Computed values

A neutral Co vacancy (site 1 of 2) in Ti6Co7Al16 [Fm-3m, cubic] (29-atom supercell) was studied in DFT (r2SCAN), where its avg. 1NN radial relaxation around the defect (+ outward, − inward) equals 0.001 angstrom and its maximum displacement of a host atom from its unrelaxed position equals 0.065 angstrom.
K2NiF4-type Sr2CrO4 was studied in hybrid DFT (HSE06), where its average volume per atom equals 12.8 Å^3/atom. In experiments on Sr2CrO4 (Pna21), the volume is 14.80 Å³/atom (diffraction).
Within r²SCAN+rVV10, a neutral Si vacancy (site 3 of 3) in Mn3Fe8Si5 [Pm-3m] (32-atom cell) (remark: doubtful) is found to have a DOS within ~0.4 eV of E_F of 0.517 states/eV per atom, a spin polarization near E_F of 81.11 %, a net spin magnetisation per cell of 14.02 μ_B and a maximum spin magnetic moment on a single atom of 2.982 μ_B.
Within HISS+SOC, the (0 0 1) surface of MgGaAs [C2, monoclinic] (slab thickness = 7.5 Å) is found to have a DOS within ~0.2 eV of E_F of 0.050 states/eV per atom.
V3Cu [Cmmm, orthorhombic] was studied in DFT (PBEsol), where its DOS within ~0.2 eV of E_F equals 0.910 states/eV per atom and its Fermi velocity averaged over the Fermi surface equals 3.272 10⁵ m/s.
Mg14CrGa [P-6m2] was studied in SCAN+rVV10, where its DOS within ~0.4 eV of E_F equals 0.344 states/eV per atom, its spin polarization near E_F equals -5.52 % and its maximum spin magnetic moment on a single atom equals 4.041 μ_B.
La3InO3 [C2/m, monoclinic] was studied in DFT (r2SCAN), where its lattice constant a equals 14.90 angstrom, its length of lattice vector b equals 4.026 angstrom and its c equals 12.61 angstrom.
Within DFT (r2SCAN), the (10-10) surface of Cu2FeAlO4 [P-3m1, trigonal] (slab thickness = 12.2 Å) is found to have a magnetic moment per atom of 0.62 Bohr magnetons per atom.